{"formula": "FeCo₃Pt", "sg": "P2₁/m, No. 11", "case": "under biaxial strain of -1.5% in the (001) plane", "xc": "GGA-PBEsol", "first-shell Co bond distance (max.) [Å]": 2.715, "relative change in the (001) interplanar spacing [%]": 1.583}
{"formula": "In₇GaN₅Sb₃", "sg": "R3m, No. 160", "xc": "GGA-PBEsol", "N(E) within ~0.4 eV of E_F [states/eV per atom]": 0.256}
{"formula": "BaNb₄O₆", "sg": "P4/mmm, No. 123", "xc": "vdW-DF3-opt2", "N(E) within ~0.4 eV of E_F [states/eV per atom]": 0.269}
{"formula": "NbCo₆Si₅", "sg": "Cmmm, No. 65", "case": "at 6 gigapascals", "xc": "HISS", "mean atomic volume [Å³ per atom]": 10.5}
{"formula": "V₃Se₄", "sg": "P1̄, No. 2", "xc": "GGA-PBEsol", "a [Å]": 3.321, "b [Å]": 6.068, "unit-cell edge length c [Å]": 6.755, "crystal density [g/cm^3]": 6.534, "mean nearest-neighbour distance [Å]": 2.454, "shortest bond length from Se to its first coordination sphere [Å]": 2.411}
{"formula": "K2PbAs2", "sg": "Ibam", "xc": "r²SCAN", "remark": "doubtful", "harmonic mean of the directional hole effective masses [mₑ]": 0.639}
{"formula": "Fe4IrCoSi2", "sg": "P-4m2", "xc": "LDA", "N(E) within ~0.2 eV of E_F [states/eV per atom]": 0.531, "spin polarization near the Fermi level [%]": -18.00, "largest local spin magnetic moment μ_spin [Bohr magnetons]": 2.565, "orbital magnetic moment of the most magnetic element [Bohr magnetons]": 0.042}
{"formula": "Na₂HCl", "sg": "P4/mmm, No. 123", "xc": "r²SCAN", "remark": "without LO-TO splitting", "maximum zone-center phonon frequency (no LO-TO splitting) [cm⁻¹]": 540}
{"formula": "MgTl₂HfTe₄", "sg": "P4/nbm, No. 125", "xc": "LDA", "m_e* [mₑ]": 0.39}
{"formula": "V3GaC2", "sg": "P63/mmc", "xc": "PET-OMat-S (machine-learned potential)", "mean atomic volume [Å³ per atom]": 11.1}
{"formula": "titanium diboride (TiB₂)", "sg": "R3̄m, No. 166", "observed": "TiB2 (P6/mmm): formation enthalpy -314.9 kJ/mol (298 K, phase equilibria)", "xc": "RPA@r²SCAN", "enthalpy of formation [eV/atom]": -0.66}
{"formula": "RbHgCO₃F", "sg": "P6̄m2, No. 187", "case": "lattice parameters set to RbCdCO₃F values", "xc": "r²SCAN", "mean nearest-neighbour distance [Å]": 1.791, "⟨d⟩ from the Hg site to its 8 NNs [Å]": 2.487}
{"formula": "ZrPt₂Ga", "sg": "P4₂/mmc, No. 131", "xc": "r²SCAN+SOC", "mean atomic volume [Å³ per atom]": 16.6}
{"formula": "IrSbS", "sg": "P2₁/c, No. 14", "xc": "r²SCAN", "harmonic mean of the directional hole effective masses [mₑ]": 0.407}
{"formula": "Ta₄BC", "sg": "P4/mbm, No. 127", "xc": "r²SCAN+rVV10", "enthalpy of formation [eV/atom]": -0.41}
{"formula": "HfCr₂C₂", "sg": "R3̄m, No. 166", "xc": "MACE-MPA-0 (machine-learned potential)", "elastic tensor component C44 [GPa]": 63.68, "Poisson's ratio from the Hill-averaged bulk and shear moduli": 0.288, "longitudinal sound speed in the polycrystalline material [km/s]": 5.996, "shear sound speed (polycrystalline) [km/s]": 3.272, "elastic Debye temperature θ_D [K]": 489.5}
{"formula": "MnNi₅", "sg": "Cmmm, No. 65", "xc": "PET-OMat-S (machine-learned potential)", "lowest zone-center optical phonon frequency (negative if imaginary) [cm⁻¹]": 181.7}
{"formula": "Sc₂MgGeO₅", "sg": "P3m1, No. 156", "xc": "RPA@r²SCAN", "enthalpy of formation [eV/atom]": -2.77}
{"formula": "alpha-NbPt₃", "case": "+1% (100) biaxial strain, out-of-plane dimension fixed", "xc": "WC", "computed band gap [eV]": 0.00}
{"formula": "NaBrF", "sg": "I4/mmm, No. 139", "xc": "LDA", "harmonic mean of the directional hole effective masses [mₑ]": 1.159}
{"formula": "bismuth antimonate (BiSbO₄)", "sg": "Cmc2₁, No. 36", "xc": "r²SCAN", "m_e* [mₑ]": 1.57}
{"formula": "Nb₃Ta₂Mo₄", "sg": "P3̄m1, No. 164", "xc": "MACE-MPA-0 (machine-learned potential)", "remark": "without LO-TO splitting", "maximum zone-center phonon frequency (no LO-TO splitting) [cm⁻¹]": 229}
{"formula": "MnFeCoPt", "sg": "I-4m2", "case": "on the lattice of MnFeCoNi", "xc": "SevenNet-l3i5 (machine-learned potential)", "arithmetic mean of the Voigt and Reuss shear moduli [GPa]": 108.8, "modulus of elasticity (Hill average) [GPa]": 299.1, "elastic tensor component C11 [GPa]": 409.8, "elastic tensor component C12 [GPa]": 339.8, "elastic tensor component C13 [GPa]": 389.7, "elastic tensor component C33 [GPa]": 726.7}
{"formula": "CoNi4Al5", "sg": "P3m1", "case": "at 2 GPa", "xc": "HSE", "computed band gap [eV]": 0.00}
{"formula": "Ba₄Fe", "sg": "Pm3̄m, No. 221", "xc": "HISS", "N(E) within ~0.2 eV of E_F [states/eV per atom]": 0.584, "spin polarization near the Fermi level [%]": -17.76, "elastic tensor component C11 [GPa]": -0.73, "elastic tensor component C12 [GPa]": 23.26, "elastic tensor component C44 [GPa]": 9.35, "largest local spin magnetic moment μ_spin [Bohr magnetons]": 3.047}
{"formula": "CaPb2Te3", "sg": "I4/mmm", "xc": "LDA", "m_e* [mₑ]": 0.14}
{"formula": "Hf₂Pd₃Ag", "sg": "P4mm, No. 99", "xc": "rMS-RPBEl", "computed band gap [eV]": 0.00}
{"formula": "Rb₃CoH₆", "sg": "Fm3̄m, No. 225", "case": "+2.4% (111) biaxial strain, out-of-plane dimension fixed", "xc": "HSE", "computed band gap [eV]": 4.35}
{"formula": "Ni2Au4Cu3Sn3", "sg": "P3m1", "xc": "PET-OMat-S (machine-learned potential)", "enthalpy of formation [eV/atom]": 0.01}
{"formula": "ordered HgSe₀.₈Te₀.₂", "sg": "R3m, No. 160", "xc": "GAM", "enthalpy of formation [eV/atom]": -0.06}
{"formula": "Lu₂Br₅", "sg": "P2₁/m, No. 11", "case": "-3% [010] uniaxial strain", "xc": "r²SCAN+D3(BJ)", "remark": "doubtful: the average over energy may be far from the value at the Fermi level itself, and can even change the other way", "N(E) within ~0.4 eV of E_F [states/eV per atom]": 0.353}
{"formula": "CoPt7", "sg": "Fm-3m", "case": "+2% biaxial strain in the (001) plane, other dimensions held", "xc": "HSE", "computed band gap [eV]": 0.00}